Simulation summary

According to EAM (force field), L12 FePt3 (space group Pm-3m) (remark: not the ground state) has a volume per atom of 13.9 Å3/atom. Experiment gives it a volume of 14.42 Å³/atom (diffraction).

According to DFT (r2SCAN), K2ZrTiO6 (space group P2/m) (m/n superlattice, m = 2, n = 2) has a volume per atom of 13.4 Å3/atom.

At the DFT-PBEsol level, CrMoCN (space group P-3m1) shows a volume per atom of 9.0 Å3/atom.

At the DFT-PBEsol level, Cu3Au-type TiZn3 shows a volume per atom of 14.3 Å3/atom. Measurements on it find a volume of 15.20 Å³/atom (diffraction).

At the hybrid DFT (HSE06) level, Ba2Sr2Hg3Ga (space group Pmm2) (1 + 1 superlattice) shows a volume per atom of 35.9 Å3/atom.

At the hybrid DFT (HSE06) level, BaSrSn2N4 (space group I-4) (1 + 1 superlattice) shows a volume per atom of 17.7 Å3/atom.

According to DFT-PBEsol, ZnWN2 (space group P63mc) has a volume per atom of 10.5 Å3/atom.

At the PET-OMat-S (machine-learned potential) level, Cu2TlInSe4 (space group P2221) (m/n superlattice, m = 2, n = 2) shows a volume per atom of 26.0 Å3/atom.

According to DFT-PBEsol, germanium(IV) sulfide (space group I-42d) has a volume per atom of 23.3 Å3/atom. Experiment gives it a volume of 22.88 Å³/atom (diffraction).

According to PET-MAD-S 1.6 (machine-learned potential), Mg3ZnS4 (space group P-43m) has a volume per atom of 21.9 Å3/atom.

At the hybrid DFT (HSE06) level, Ba2Mg2BiSbH2 (space group P21/m) (m/n superlattice, m = 2, n = 2) shows a volume per atom of 26.1 Å3/atom.

According to EAM (force field), Mo2NiPt (space group P2/m) (m/n superlattice, m = 2, n = 2) (remark: doubtful: it relaxed to a cell whose proportions differ from the given one's by over 8%) has a volume per atom of 14.9 Å3/atom.

According to DFT-PBEsol, CdZr3 (space group I4/mmm) has a volume per atom of 21.2 Å3/atom.

At the hybrid DFT (HSE06) level, MgGeSbAs (space group P-4) (m/n superlattice, m = 2, n = 2) shows a volume per atom of 27.7 Å3/atom.

At the DFT-PBEsol level, HfNbPt2Si2 (space group Pmn21) shows a volume per atom of 15.3 Å3/atom.

According to DFT (r2SCAN), FeCo4ZnGa2 (space group P4/mmm) (remark: doubtful) has a volume per atom of 11.5 Å3/atom.